Simulation summary

Ca3IrC4 (C2/m) / r²SCAN / elastic constant C46 7.7 GPa
BaLa2Mg3 (P4/mmm) / r²SCAN / Ba 5p electron count per atom (filled states) 6.0 / Ba 5p-band center vs. EF (occupied states) -14.21 eV / La 5d electron count per atom (filled states) 2.8 / La 5d-band center vs. EF (occupied states) -1.09 eV / La 4f electron count per atom (filled states) 0.1 / La 4f-band center vs. EF (occupied states) -0.58 eV
Mn2(PO4)F (C2/c) / HSE / calculated energy gap 4.64 eV
Na2PbTcCl8 (P2/m) / r2SCAN+rVV10 / sodium electric field gradient (Vzz) 0.63 ×10²¹ V/m² / sodium electric field gradient (EFG) asymmetry parameter 0.07 / abs(CQ) for Na 1.58 MHz / highest nuclear quadrupole resonance frequency of sodium 0.790 MHz / lead electric field gradient (Vzz) -37.0 ×10²¹ V/m² / lead electric field gradient (EFG) asymmetry parameter 0.60
Ag8SiTe6 (Pmn21) / r2SCAN+rVV10 / ΔHf -0.09 eV/atom [experiment: Ag8SiTe6 (F-43m): formation enthalpy = -229.4 kJ/mol (table lists minus the enthalpy)]
Ce2N2Se (P63/mmc) / r²SCAN / calculated energy gap 1.09 eV
Y3PoI7 (P3m1) / r2SCAN+rVV10 / Y 4d electron count per atom (filled states) 1.8 / Po 6p electron count per atom (filled states) 4.5 / occupied Po 6p band centre relative to the VBM -0.61 eV / I 5p electron count per atom (filled states) 5.3 / occupied I 5p band centre relative to the VBM -1.90 eV
ScTaFeCo (P4mm) / r²SCAN / elastic constant C11 258 GPa / elastic constant C12 76.8 GPa / elastic constant C13 89.8 GPa / elastic constant C33 242 GPa / elastic constant C44 69.6 GPa / elastic constant C66 66.5 GPa